Computed values

Sr4Mn3O10 [Cmce] (temperature: 300) was studied in Boltzmann equation in the hybrid HSE06 (remark: without scattering by spins), where its direction-averaged lattice thermal conductivity κ_lat at 300 K from the HSE06 phonon BTE equals 1.82 W/m·K, its phonon thermal conductivity κph in the direction where it is lowest, from the Boltzmann equation with HSE06 at 300 K equals 1.18 W/m·K and its ratio of maximum to minimum directional lattice thermal conductivity at 300 K from the Boltzmann transport equation with HSE06 equals 1.97. BeGeN2 [P-4m2] (temperature: 300) was studied in Boltzmann equation in the hybrid HSE06, where its direction-averaged lattice thermal conductivity κ_lat at 300 K from the HSE06 phonon BTE equals 121.02 W/m·K, its phonon thermal conductivity κph in the direction where it is lowest, from the Boltzmann equation with HSE06 at 300 K equals 69.25 W/m·K, its ratio of maximum to minimum directional lattice thermal conductivity at 300 K from the Boltzmann transport equation with HSE06 equals 2.12, its phonon ⟨Γ/ω⟩ at 300 K (HSE06, BTE) equals 0.20 % and its relative coherence contribution to the lattice thermal conductivity at 300 K (BTE, HSE06) equals 0.00 %. CuAlF5 (copper aluminum fluoride) [C2/c] (temperature: 300) was studied in Boltzmann equation in the hybrid HSE06 (remark: without scattering by spins), where its direction-averaged lattice thermal conductivity κ_lat at 300 K from the HSE06 phonon BTE equals 3.82 W/m·K, its phonon thermal conductivity κph at 300 K in the direction of poorest heat conduction, calculated with HSE06 equals 2.34 W/m·K and its ratio of the largest to the smallest principal lattice thermal conductivity at 300 K calculated with the HSE06 hybrid functional equals 2.4. delafossite CuFeO2 (temperature: 300) was studied in Boltzmann equation in the hybrid HSE06 (remark: without scattering by spins), where its direction-averaged lattice thermal conductivity κ_lat at 300 K from the HSE06 phonon BTE equals 23.92 W/m·K, its phonon thermal conductivity κph in the direction where it is lowest, from the Boltzmann equation with HSE06 at 300 K equals 17.89 W/m·K and its ratio of maximum to minimum directional lattice thermal conductivity at 300 K from the Boltzmann transport equation with HSE06 equals 2.01. Experimentally, it has a thermal conductivity of 8.6 W/(m K) (301 K). Within Boltzmann equation in the hybrid HSE06, Hf2TaO2N3 [Cmcm] (temperature: 300, grain: 20) is found to have a direction-averaged lattice thermal conductivity κ_lat at 300 K from the HSE06 phonon BTE of 15.15 W/m·K, a phonon thermal conductivity κph in the direction where it is lowest, from the Boltzmann equation with HSE06 at 300 K of 11.31 W/m·K, a ratio of maximum to minimum directional lattice thermal conductivity at 300 K from the Boltzmann transport equation with HSE06 of 1.55, a phonon ⟨Γ/ω⟩ at 300 K (HSE06, BTE) of 1.40 %, a relative coherence contribution to the lattice thermal conductivity at 300 K (BTE, HSE06) of 2.50 % and a κl,avg (HSE06, T = 300 K, grain size 20 nm) of 5 W/m·K. Within Boltzmann equation in the hybrid HSE06+D3, molybdenite (MoS2) [P63/mmc] (temperature: 300) is found to have a direction-averaged lattice thermal conductivity κ_lat at 300 K from the HSE06 phonon BTE of 78.44 W/m·K, a phonon thermal conductivity κph in the direction where it is lowest, from the Boltzmann equation with HSE06 at 300 K of 7.85 W/m·K, a ratio of maximum to minimum directional lattice thermal conductivity at 300 K from the Boltzmann transport equation with HSE06 of 14.49, a phonon ⟨Γ/ω⟩ at 300 K (HSE06, BTE) of 0.15 % and a relative coherence contribution to the lattice thermal conductivity at 300 K (BTE, HSE06) of 0.08 %. When MoS2 (P63/mmc) is measured, the thermal conductivity is 52 W/(m K) (298 K, few-layer). LiMg2AlS4 (lithium magnesium aluminum sulfide) [I-4] (temperature: 300) was studied in Boltzmann equation in the hybrid HSE06, where its direction-averaged lattice thermal conductivity κ_lat at 300 K from the HSE06 phonon BTE equals 17.55 W/m·K, its phonon thermal conductivity κph in the direction where it is lowest, from the Boltzmann equation with HSE06 at 300 K equals 15.71 W/m·K, its ratio of maximum to minimum directional lattice thermal conductivity at 300 K from the Boltzmann transport equation with HSE06 equals 1.18, its phonon ⟨Γ/ω⟩ at 300 K (HSE06, BTE) equals 0.75 % and its relative coherence contribution to the lattice thermal conductivity at 300 K (BTE, HSE06) equals 0.69 %. CsCrVO3F3 [Pnma] (temperature: 300) was studied in Boltzmann equation in the hybrid HSE06 (remark: without scattering by spins), where its direction-averaged lattice thermal conductivity κ_lat at 300 K from the HSE06 phonon BTE equals 1.83 W/m·K, its phonon thermal conductivity κph in the direction where it is lowest, from the Boltzmann equation with HSE06 at 300 K equals 1.58 W/m·K and its ratio of maximum to minimum directional lattice thermal conductivity at 300 K from the Boltzmann transport equation with HSE06 equals 1.27. Within Boltzmann equation in the hybrid HSE06, pyrochlore Gd2Ge2O7 (temperature: 300) (remark: without scattering by spins) is found to have a direction-averaged lattice thermal conductivity κ_lat at 300 K from the HSE06 phonon BTE of 5.97 W/m·K, a phonon thermal conductivity κph in the direction where it is lowest, from the Boltzmann equation with HSE06 at 300 K of 5.97 W/m·K and a ratio of maximum to minimum directional lattice thermal conductivity at 300 K from the Boltzmann transport equation with HSE06 of 1.00. Na2NiO2 [Cmc21] (temperature: 300) was studied in Boltzmann equation in the hybrid HSE06, where its direction-averaged lattice thermal conductivity κ_lat at 300 K from the HSE06 phonon BTE equals 9.19 W/m·K, its phonon thermal conductivity κph at 300 K in the direction of poorest heat conduction, calculated with HSE06 equals 3.11 W/m·K, its ratio of the largest to the smallest principal lattice thermal conductivity at 300 K calculated with the HSE06 hybrid functional equals 6.6, its average frequency-normalised phonon broadening at 300 K at the HSE06 level equals 2.0 % and its relative coherence contribution to the lattice thermal conductivity at 300 K (BTE, HSE06) equals 4.01 %. Within Boltzmann equation in the hybrid HSE06, zincblende InAs [F-43m] (temperature: 300) is found to have a direction-averaged lattice thermal conductivity κ_lat at 300 K from the HSE06 phonon BTE of 27.98 W/m·K, a phonon thermal conductivity κph in the direction where it is lowest, from the Boltzmann equation with HSE06 at 300 K of 27.98 W/m·K, a ratio of maximum to minimum directional lattice thermal conductivity at 300 K from the Boltzmann transport equation with HSE06 of 1.00, a phonon ⟨Γ/ω⟩ at 300 K (HSE06, BTE) of 1.00 % and a relative coherence contribution to the lattice thermal conductivity at 300 K (BTE, HSE06) of 1.00 %. Experimentally, it has a thermal conductivity of 27 W/(m K) (cubic, 300 K). Within Boltzmann equation in the hybrid HSE06, calcite-type MgCO3 (temperature: 300, grain: 20) is found to have a direction-averaged lattice thermal conductivity κ_lat at 300 K from the HSE06 phonon BTE of 15.19 W/m·K, a phonon thermal conductivity κph in the direction where it is lowest, from the Boltzmann equation with HSE06 at 300 K of 14.94 W/m·K, a ratio of maximum to minimum directional lattice thermal conductivity at 300 K from the Boltzmann transport equation with HSE06 of 1.03, a phonon ⟨Γ/ω⟩ at 300 K (HSE06, BTE) of 0.91 %, a relative coherence contribution to the lattice thermal conductivity at 300 K (BTE, HSE06) of 2.24 % and a κl,avg (HSE06, T = 300 K, grain size 20 nm) of 7.8 W/m·K. Experiment gives it a thermal conductivity of 5.83 W/(m K) (magnesite). Within Boltzmann equation in the hybrid HSE06, HfSnO4 [Cmmm] (temperature: 300) is found to have a direction-averaged lattice thermal conductivity κ_lat at 300 K from the HSE06 phonon BTE of 33.70 W/m·K, a phonon thermal conductivity κph in the direction where it is lowest, from the Boltzmann equation with HSE06 at 300 K of 25.38 W/m·K, a ratio of maximum to minimum directional lattice thermal conductivity at 300 K from the Boltzmann transport equation with HSE06 of 1.88, a phonon ⟨Γ/ω⟩ at 300 K (HSE06, BTE) of 1.02 % and a relative coherence contribution to the lattice thermal conductivity at 300 K (BTE, HSE06) of 1.04 %. NdBiTeO6 [P212121] (temperature: 300) was studied in Boltzmann equation in the hybrid HSE06, where its direction-averaged lattice thermal conductivity κ_lat at 300 K from the HSE06 phonon BTE equals 1.67 W/m·K, its phonon thermal conductivity κph in the direction where it is lowest, from the Boltzmann equation with HSE06 at 300 K equals 1.59 W/m·K, its ratio of maximum to minimum directional lattice thermal conductivity at 300 K from the Boltzmann transport equation with HSE06 equals 1.09, its phonon ⟨Γ/ω⟩ at 300 K (HSE06, BTE) equals 2.67 % and its relative coherence contribution to the lattice thermal conductivity at 300 K (BTE, HSE06) equals 23.56 %. MgFeF4 (magnesium iron fluoride) [Cmmm] (temperature: 300) was studied in Boltzmann equation in the hybrid HSE06 (remark: without scattering by spins), where its direction-averaged lattice thermal conductivity κ_lat at 300 K from the HSE06 phonon BTE equals 9.00 W/m·K, its phonon thermal conductivity κph in the direction where it is lowest, from the Boltzmann equation with HSE06 at 300 K equals 7.34 W/m·K and its ratio of maximum to minimum directional lattice thermal conductivity at 300 K from the Boltzmann transport equation with HSE06 equals 1.54. WSeS [P-6m2] (temperature: 300) was studied in Boltzmann equation in the hybrid HSE06+D3, where its direction-averaged lattice thermal conductivity κ_lat at 300 K from the HSE06 phonon BTE equals 78.30 W/m·K, its phonon thermal conductivity κph in the direction where it is lowest, from the Boltzmann equation with HSE06 at 300 K equals 3.96 W/m·K, its ratio of maximum to minimum directional lattice thermal conductivity at 300 K from the Boltzmann transport equation with HSE06 equals 29.19, its phonon ⟨Γ/ω⟩ at 300 K (HSE06, BTE) equals 0.15 % and its relative coherence contribution to the lattice thermal conductivity at 300 K (BTE, HSE06) equals 0.03 %. HoCo3O6 [C2/m] (temperature: 300) was studied in Boltzmann equation in the hybrid HSE06, where its direction-averaged lattice thermal conductivity κ_lat at 300 K from the HSE06 phonon BTE equals 31.95 W/m·K, its phonon thermal conductivity κph at 300 K in the direction of poorest heat conduction, calculated with HSE06 equals 13.54 W/m·K, its ratio of the largest to the smallest principal lattice thermal conductivity at 300 K calculated with the HSE06 hybrid functional equals 3.4, its average frequency-normalised phonon broadening at 300 K at the HSE06 level equals 0.6 % and its relative coherence contribution to the lattice thermal conductivity at 300 K (BTE, HSE06) equals 0.82 %. Within Boltzmann equation in the hybrid HSE06, MgPtO3 (magnesium platinum oxide) [R3c] (temperature: 300) is found to have a direction-averaged lattice thermal conductivity κ_lat at 300 K from the HSE06 phonon BTE of 41.52 W/m·K, a phonon thermal conductivity κph in the direction where it is lowest, from the Boltzmann equation with HSE06 at 300 K of 38.05 W/m·K, a ratio of maximum to minimum directional lattice thermal conductivity at 300 K from the Boltzmann transport equation with HSE06 of 1.27, a phonon ⟨Γ/ω⟩ at 300 K (HSE06, BTE) of 0.60 % and a relative coherence contribution to the lattice thermal conductivity at 300 K (BTE, HSE06) of 0.54 %. ThHfZr4Ge2O16 [P2] (temperature: 300) was studied in Boltzmann equation in the hybrid HSE06, where its direction-averaged lattice thermal conductivity κ_lat at 300 K from the HSE06 phonon BTE equals 2.20 W/m·K, its phonon thermal conductivity κph in the direction where it is lowest, from the Boltzmann equation with HSE06 at 300 K equals 1.58 W/m·K, its ratio of maximum to minimum directional lattice thermal conductivity at 300 K from the Boltzmann transport equation with HSE06 equals 1.67, its phonon ⟨Γ/ω⟩ at 300 K (HSE06, BTE) equals 3.00 % and its relative coherence contribution to the lattice thermal conductivity at 300 K (BTE, HSE06) equals 29.31 %. Li6TaSe4Br3 [R3] (temperature: 300) was studied in Boltzmann equation in the hybrid HSE06, where its direction-averaged lattice thermal conductivity κ_lat at 300 K from the HSE06 phonon BTE equals 2.34 W/m·K, its phonon thermal conductivity κph in the direction where it is lowest, from the Boltzmann equation with HSE06 at 300 K equals 2.31 W/m·K, its ratio of maximum to minimum directional lattice thermal conductivity at 300 K from the Boltzmann transport equation with HSE06 equals 1.02, its average frequency-normalised phonon broadening at 300 K at the HSE06 level equals 2.8 % and its relative coherence contribution to the lattice thermal conductivity at 300 K (BTE, HSE06) equals 6.10 %. Within Boltzmann equation in the hybrid HSE06, wurtzite-derived Mg2PN3 (temperature: 300, grain: 20) is found to have a direction-averaged lattice thermal conductivity κ_lat at 300 K from the HSE06 phonon BTE of 28.70 W/m·K, a phonon thermal conductivity κph in the direction where it is lowest, from the Boltzmann equation with HSE06 at 300 K of 23.40 W/m·K, a ratio of maximum to minimum directional lattice thermal conductivity at 300 K from the Boltzmann transport equation with HSE06 of 1.42, a phonon ⟨Γ/ω⟩ at 300 K (HSE06, BTE) of 0.88 %, a relative coherence contribution to the lattice thermal conductivity at 300 K (BTE, HSE06) of 1.38 % and a κl,avg (HSE06, T = 300 K, grain size 20 nm) of 8.3 W/m·K. Cu6SnTa6SiO22 [R-3] (temperature: 300) was studied in Boltzmann equation in the hybrid HSE06, where its direction-averaged lattice thermal conductivity κ_lat at 300 K from the HSE06 phonon BTE equals 1.73 W/m·K, its phonon thermal conductivity κph in the direction where it is lowest, from the Boltzmann equation with HSE06 at 300 K equals 1.51 W/m·K, its ratio of maximum to minimum directional lattice thermal conductivity at 300 K from the Boltzmann transport equation with HSE06 equals 1.44, its average frequency-normalised phonon broadening at 300 K at the HSE06 level equals 5.3 % and its fraction of the lattice thermal conductivity due to wave-like tunneling at 300 K with the HSE06 hybrid functional equals 37 %. Within Boltzmann equation in the hybrid HSE06, Be2Si7S16 [I-42m] (temperature: 300) is found to have a direction-averaged lattice thermal conductivity κ_lat at 300 K from the HSE06 phonon BTE of 3.76 W/m·K, a phonon thermal conductivity κph in the direction where it is lowest, from the Boltzmann equation with HSE06 at 300 K of 2.01 W/m·K, a ratio of maximum to minimum directional lattice thermal conductivity at 300 K from the Boltzmann transport equation with HSE06 of 3.62, a phonon ⟨Γ/ω⟩ at 300 K (HSE06, BTE) of 1.40 % and a relative coherence contribution to the lattice thermal conductivity at 300 K (BTE, HSE06) of 10.24 %. Within Boltzmann equation in the hybrid HSE06, CuRhO2 (copper rhodium oxide) [P63/mmc] (temperature: 300) is found to have a direction-averaged lattice thermal conductivity κ_lat at 300 K from the HSE06 phonon BTE of 118.50 W/m·K, a phonon thermal conductivity κph in the direction where it is lowest, from the Boltzmann equation with HSE06 at 300 K of 114.18 W/m·K, a ratio of maximum to minimum directional lattice thermal conductivity at 300 K from the Boltzmann transport equation with HSE06 of 1.06, a phonon ⟨Γ/ω⟩ at 300 K (HSE06, BTE) of 0.28 % and a relative coherence contribution to the lattice thermal conductivity at 300 K (BTE, HSE06) of 0.17 %.